Simulation summary

SrNb4O11 (space group P6322) was studied in r2SCAN, where its formation energy equals -3.03 eV atom⁻¹.
Within r2SCAN, barium molybdate(VI) (space group Pnma) is found to have a formation energy of -2.72 eV atom⁻¹. In experiments on BaMoO4 (scheelite, tetragonal, I41/a), the formation enthalpy is -2.674 eV/atom (powder, 298.15 K, solution calorimetry).
NaLiS (space group P4/nmm) was studied in r2SCAN, where its formation energy equals -1.40 eV atom⁻¹.
UVO<sub>5</sub> (uranium vanadium oxide) (space group Pbcm) was studied in r2SCAN+U, where its formation energy equals -2.91 eV atom⁻¹.
Within r2SCAN, DyMoO4F (space group P21/c) is found to have a formation energy of -3.09 eV atom⁻¹.
Within r2SCAN, ZnSiAsP (space group I2<sub>1</sub>2<sub>1</sub>2<sub>1</sub>) is found to have a formation energy of -0.33 eV atom⁻¹.
KGdPdO3 (space group C2/m) was studied in r2SCAN, where its formation energy equals -2.17 eV atom⁻¹.
SrRh2As2 (space group P21/c) was studied in r2SCAN, where its formation energy equals -0.90 eV atom⁻¹.
Within r2SCAN, RbNbB<sub>2</sub>O<sub>6</sub> (space group Pmn2<sub>1</sub>) is found to have a formation energy of -2.70 eV atom⁻¹.
Bi2In2Te5 (space group P-3m1) was studied in r2SCAN+rVV10, where its formation energy equals -0.27 eV atom⁻¹.
SrSn<sub>3</sub>O<sub>4</sub> (strontium tin oxide) (space group P-62c) was studied in r2SCAN, where its formation energy equals -1.83 eV atom⁻¹.
Sr3MoO6 (space group R-3) was studied in r2SCAN, where its formation energy equals -2.85 eV atom⁻¹.
Within r2SCAN, ZrAsO<sub>4</sub> (space group Cm) is found to have a formation energy of -2.49 eV atom⁻¹.
Within r2SCAN, Ba2IrO3 (space group Immm) is found to have a formation energy of -2.12 eV atom⁻¹.
Pd7P3 (space group R-3) was studied in r2SCAN, where its formation energy equals -0.50 eV atom⁻¹.
Within r2SCAN, Ba<sub>2</sub>HfO<sub>4</sub> (barium hafnium oxide) (space group Pbam) is found to have a formation energy of -3.28 eV atom⁻¹.
SrAl<sub>2</sub>Se<sub>2</sub>S<sub>2</sub> (space group Cccm) was studied in r2SCAN+rVV10, where its formation energy equals -1.58 eV atom⁻¹.
Within r2SCAN+U, Ni2GaSbO6 (space group R3) is found to have a formation energy of -1.62 eV atom⁻¹.
Within r2SCAN+U, ZnFeGaO4 (space group Imma) is found to have a formation energy of -1.90 eV atom⁻¹.
Within r2SCAN+rVV10, ZrCl (space group R-3m) is found to have a formation energy of -1.59 eV atom⁻¹. Experimentally, ZrCl (R-3m) has a formation enthalpy of -63 kcal/mol (single crystal, 298.15 K).
Within r2SCAN+rVV10, BiPdTe (space group P213) is found to have a formation energy of -0.36 eV atom⁻¹.
Within r2SCAN, LaCu7O12 (space group Im-3) is found to have a formation energy of -1.04 eV atom⁻¹.
Within r2SCAN+rVV10, Ce<sub>4</sub>As<sub>3</sub> (cerium arsenide) (space group I-43d) is found to have a formation energy of -1.45 eV atom⁻¹.
Within r2SCAN+U, MnTaO<sub>4</sub> (manganese tantalum oxide) (space group P-1) is found to have a formation energy of -2.71 eV atom⁻¹.
Zn(AsF6)F (space group Imma) was studied in r2SCAN, where its formation energy equals -2.38 eV atom⁻¹.
Within r2SCAN, Ag6GeO4(SO4) (space group I41/amd) is found to have a formation energy of -0.86 eV atom⁻¹.
RbY<sub>3</sub>F<sub>10</sub> (rubidium yttrium fluoride) (space group Fm-3m) was studied in r2SCAN, where its formation energy equals -4.30 eV atom⁻¹.
Within r2SCAN, Ba<sub>2</sub>PrNbO<sub>6</sub> (barium praseodymium niobium oxide) (space group R-3) is found to have a formation energy of -3.27 eV atom⁻¹.
FeAl(BO<sub>3</sub>)<sub>2</sub> (space group R-3) was studied in r2SCAN+U, where its formation energy equals -2.62 eV atom⁻¹.
Within r2SCAN+rVV10, Ag2HgSnTe2S2 (space group #42) is found to have a formation energy of -0.19 eV atom⁻¹.
Sr2P4O12·6H2O (space group P-1) was studied in r2SCAN, where its formation energy equals -1.89 eV atom⁻¹. As measured, Sr(H2PO4)2(H2O) (phase not stated) has a formation enthalpy of -819.4 kcal/mol, or -1.974 eV/atom (298 K).
Within r2SCAN, β-cadmium monouranate is found to have a formation energy of -2.66 eV atom⁻¹.